DFT results

Calculations on Pt4SSe4Te3 (Pm) (+3.6% shear strain between [010] and [001]) with PBE+D3(BJ) (remark: doubtful) yield a density of states within about 0.4 eV of the Fermi energy of 0.311 states/eV per atom.
With DFT-HSE06, we obtain for ordered Hf0.5Zr0.25Ti0.25O2 (No. 35) (uniaxial strain ∥ [100]: -3%) a computed band gap E_g of 4.21 eV.
With PET-OMat-S (machine-learned potential), we obtain for CdCrTe2 (No. 160) a B_0 of 38 GPa.
With DFT-PBEsol, we obtain for ordered Ba0.5Sr0.5TiO3 (No. 123) a m_e* of 0.55 m_0.
Calculations on a 2D form of TaVS2Se2 with DFT-PBE yield a work function of 5.12 eV.
Calculations on ordered Hg0.25Zn0.75S0.5Se0.5 (No. 156) with MACE-MPA-0 (machine-learned potential) (remark: without LO-TO splitting) yield a maximum zone-center phonon frequency (no LO-TO splitting) of 301 1/cm.
Calculations on chalcopyrite CuAlSe2 (No. 122) with PET-OMat-S+D3(BJ) (machine-learned potential) yield a cell volume per atom of 21.3 Å3/atom. In experiments on it, the volume is 21.54 Å³/atom (diffraction).
Calculations on Ti3Nb2CN4 (No. 160) (uniaxial strain ∥ [0001]: +1%) with DFT-PBE yield a density of states within about 0.2 eV of the Fermi energy of 0.353 states/eV per atom.
With DFT-PBEsol, we obtain for VHfCN (R3m) (-1% uniaxial strain along [1-100]) an avg. transverse strain ε_T of 0.244 %.
Calculations on W2MoN3 (No. 156) (+1% isotropic strain within the (0001) plane) with DFT-PBE yield a density of states within about 0.4 eV of the Fermi energy of 0.711 states/eV per atom and an average in-plane stress (σ_xx + σ_yy)/2 (tensile > 0) of 3.825 GPa.
With TPSS, we obtain for ordered Si0.5Sn0.5 (No. 186) (+1% isotropic strain within the (0001) plane) a lowest ω_opt(Γ) (< 0 if imaginary) of 43.39 1/cm.
With DFT-PBEsol, we obtain for InGaAlP3 (P3m1) (on the lattice of InGaAlAs3) a B_0 of 45 GPa.
With DFT (LDA), we obtain for ordered SnS0.5Se0.5 (No. 123) a cell volume per atom of 24.5 Å3/atom.
With DFT-PBEsol, we obtain for TiC2O6 (No. 5) an ε(0) of 9.5.
Calculations on TiCuAl2 (No. 31) with DFT-PBEsol yield a heat of formation of -0.30 eV atom⁻¹.
Calculations on TaC (No. 160) with MS2 yield a density of states within about 0.2 eV of the Fermi energy of 0.428 states/eV per atom.
Calculations on ordered CdSnAs0.5P1.5 (No. 8) with PET-OMAD-S (machine-learned potential) yield a B_0 of 59 GPa.
Calculations on Mg3GeO4 (No. 8) (pressurized to 3 GPa) with DFT (LDA) yield a computed minimum direct band gap of 2.543 eV.
With DFT-PBEsol, we obtain for In3Al5As8 (Cm) a computed minimum direct band gap of 0.861 eV.
With DFT-PBEsol, we obtain for MgScPtSi (No. 186) (uniaxial strain ∥ [1-100]: -3%) a computed band gap E_g of 0.00 eV.
Calculations on TiPtPd2Si4 (No. 6) with PET-OMAD-S (machine-learned potential) yield a B_0 of 146 GPa.
Calculations on InGaS3 (No. 8) (+1.5% isotropic strain within the (010) plane) with DFT (LDA) yield a computed band gap E_g of 0.80 eV. When unstrained InGaS3 (P61) is measured, the band gap is 2.73 eV (imaging spectroscopic ellipsometry).
Calculations on WCo2Al (No. 225) (magnetic moments reversed on every other (110) plane) with DFT-PBE yield a cell volume per atom of 12.7 Å3/atom.
Calculations on SrTiO3 (No. 38) (pressurized to 3 GPa) with DFT-r2SCAN yield a computed band gap E_g of 2.45 eV. As measured, SrTiO3 (cubic perovskite, Pm-3m) at ambient pressure has a band gap of 3.2 eV.
Calculations on ordered Mg0.1Cd0.1Zn0.8Se (No. 156) with PET-OMAD-S (machine-learned potential) yield a cell volume per atom of 23.3 Å3/atom.
With PET-OMat-S (machine-learned potential), we obtain for VFe (No. 221) (lattice fixed to that of VRu) a B_0 of 138 GPa. Measurements on unstrained VFe (Pm-3m) find a bulk modulus of 176 GPa (ultrasonic pulse-echo).
Calculations on MoSeTe (No. 187) with DFT-PBE (remark: doubtful: it includes the strain energy of another functional's geometry) yield a heat of formation of -0.38 eV atom⁻¹.
Calculations on ordered Ge0.5Si0.5O2 (No. 216) with PBE+U yield a ν_H of 0.357, a speed of sound (longitudinal, polycrystalline) of 8.694 km s⁻¹, a polycrystalline shear wave velocity of 4.098 km s⁻¹ and a Debye temperature Θ_D from the average sound velocity of 512.4 K.
Calculations on Zn2As2O7 (No. 12) (+1.2% isotropic strain within the (010) plane) with PBE+D3(BJ) yield a m_e* of 0.27 m_0.
Calculations on DyNd4Ni6Pb11 (Cmmm) with DFT-PBE yield an a of 15.39 Å, a lattice parameter b of 16.06 Å and a c of 4.278 Å.
With DFT-PBEsol, we obtain for Nb3W3Al2 (Pmm2) a cell volume per atom of 16.0 Å3/atom.
With rSCAN, we obtain for R-Nb2O5 (uniaxial strain ∥ [100]: +1%) a computed band gap E_g of 2.57 eV. In the lab, Nb2O5 (phase not stated) shows a band gap of 3.4 eV (n-type).